ordered Hf0.5Zr0.5O2 in P21, +1.2% equibiaxial strain in (010) by DFT (PBEsol) -> maximum distance from O to its first-shell neighbors 2.261 Å, out-of-plane strain normal to (010) -1.008 %
rubidium bromide in Fm-3m, constrained to the KBr lattice by DFT (PBE) -> effective mass of electrons 0.36 m0
β-quartz GeO2 in P6222 by DFT (LDA) -> formation enthalpy -1.76 eV atom⁻¹; vs experiment: GeO2 (phase not stated): formation enthalpy -580 kJ/mol (298 K)
L12 TiCo3 in Pm-3m by DFT (PBE) -> volume per atom 11.7 Å³ per atom; vs experiment: volume 11.38 Å³/atom (diffraction)
lead chloride, sheet by DFT (PBE) -> valence band maximum below the vacuum level 7.46 eV
MnNi in Pm-3m, constrained to the BeNi lattice by DFT (LDA) -> electronic density of states near the Fermi level (within about 0.2 eV) 1.799 states/eV per atom, ⟨v_F⟩ 2.683 10⁵ m/s, electron spin polarization in an energy window around E_F -15.97 %, largest local magnetic moment (spin contribution) 0.371 μB
Ba2O6PbTi in P4/mmm by SevenNet-0 (machine-learned potential) (remark: without LO-TO splitting) -> maximum zone-center phonon frequency (no LO-TO splitting) 618 cm-1
Zn5Se2Te3 in I-4m2, -1.5% uniaxial strain along [001] by Stillinger-Weber (force field) -> volume per atom 26.0 Å³ per atom
4H-germanium in P63/mmc, shear strain of +1.12% between the [1-100] and [0001] directions by GFN1-xTB (tight binding) -> wavenumber of the lowest-lying optical phonon at the Brillouin zone centre (negative if imaginary) 41.22 cm-1
CdNV3 in Pm-3m by DFT (r2SCAN) (remark: doubtful) -> volume per atom 13.2 Å³ per atom
Ge2SSb2Te4 in Cm by DFT (r2SCAN) -> volume per atom 31.0 Å³ per atom
GaIn2N3 in P-3m1, +2.25% (10-10) biaxial strain, out-of-plane dimension fixed by PET-OMAD-S (machine-learned potential) -> wavenumber of the lowest-lying optical phonon at the Brillouin zone centre (negative if imaginary) -91.18 cm-1
monoclinic ZrO2 in P21/c, -0.5% biaxial strain in the (010) plane by HSE06@PBE -> calculated E_g (direct) 5.586 eV; vs experiment: unstrained ZrO2 (monoclinic, P21/c): smallest direct gap 5.3 eV (electron energy loss spectroscopy)
LaRu3Pb2 in P6/mmm, at 1.5 GPa by DFT (PBEsol) -> volumetric strain -1.072 %
FeMnP2Te6, sheet by DFT (r2SCAN) -> CBM depth below vacuum 4.53 eV
face-centered cubic titanium by DFT (r2SCAN) -> volume per atom 17.4 Å³ per atom; vs experiment: Ti (P63/mmc): volume 17.66 Å³/atom (diffraction)